DFT results

Compound, Symmetry, Case, Method, Remark, Ionisation energy [eV], experiment
LiAuI4, P21/c, "sheet, 1 layer", PBEsol+D3, -, 5.98, -
Sc3InN4(11-20) slab, R-3m, 6.5 Å slab, PBE, -, 4.02, -
CrAsS4, -, sheet, PBE, not the ground state, 5.86, -
NaYS2(11-20) slab, R-3m, 4.0 Å slab, r2SCAN, -, 5.83, -
chalcopyrite AgInS2(110) slab, I-42d, 4.1 Å slab, PBEsol+D3(BJ), -, 6.14, -
wurtzite CdS(10-10) slab, P63mc, 14.3 Å slab, PBE+D3(BJ), -, 6.04, CdS (P63mc): ionisation energy 7.26 eV (photoemission)
CsBrF(110) slab, I4/mmm, 12.1 Å slab, HSE06@PBE, -, 6.60, -
Mo3WS8, -, sheet, LAK, -, 6.10, -